Calculated properties

optB88-vdW predicts that BaBe₂P₂ (I4/mmm, tetragonal) has a volume of 18.0 Å³/atom.
DFT-PBEsol gives TaVSn (Imma, orthorhombic) a volume of 17.1 Å³/atom.
r2SCAN+D3(BJ) gives AlTe (R3m) (at 1.5 GPa) a volume of 29.6 Å³/atom.
DFT-r2SCAN predicts that ordered Hf₀.₅Zr₁.₅Pt (P4mm, tetragonal) has a volume of 19.8 Å³/atom.
vdW-DF3-opt2 gives Sc₂HfAg (P4/mmm, tetragonal) a volume of 20.9 Å³/atom.
DFT-r2SCAN gives EuMnSbF (Pmmn, orthorhombic) (4.5 GPa) a volume of 19.8 Å³/atom. As measured, EuMnSbF (P4/nmm) at ambient pressure has a volume of 21.93 Å³/atom (293 K, diffraction).
DFT (LDA) gives ordered Sn₀.₂₅Si₀.₇₅ (P2/m, monoclinic) a volume of 22.5 Å³/atom.
DFT-PBEsol gives Y₂O₂Te (yttrium oxytelluride) (I4/mmm, tetragonal) (+1.6% strain applied along the [100] axis) a volume of 18.8 Å³/atom.
DFT (LDA) gives TiS₂ (titanium disulfide) (P6₃mc, hexagonal) ((0001) plane strained biaxially by +2.4%) a volume of 18.4 Å³/atom. In the lab, unstrained TiS2 (C2/m) shows a volume of 39.12 Å³/atom (diffraction).
MS1 gives Al6WO12 (R-3) a volume of 9.1 Å³/atom.
DFT-PBEsol gives TiMo₂Si₂C₅ (R3m, rhombohedral) a volume of 11.6 Å³/atom.
DFT-HSE06 predicts that CuAlSe₂ (copper aluminum diselenide) (P3m1, trigonal) has a volume of 22.2 Å³/atom. In experiments on CuAlSe2 (I-42d), the volume is 21.54 Å³/atom (diffraction).
DFT (LDA) predicts that rock-salt gallium nitride (Fm-3m, cubic) ((110) plane strained biaxially by +4.5%) has a volume of 10.0 Å³/atom. Experiment gives unstrained GaN (P63mc) a volume of 11.52 Å³/atom (diffraction).
DFT-PBEsol gives ordered LiGaSe₁.₅Te₀.₅ (C2, monoclinic) ((010) plane strained biaxially by +1%) a volume of 24.6 Å³/atom.
vdW-DF-C09 predicts that Ba₂LaNbO₆ (C2/m, monoclinic) has a volume of 16.0 Å³/atom. In the lab, it shows a volume of 16.10 Å³/atom (diffraction).
DFT-r2SCAN gives CaGeTe₂ (R-3m, rhombohedral) a volume of 30.0 Å³/atom.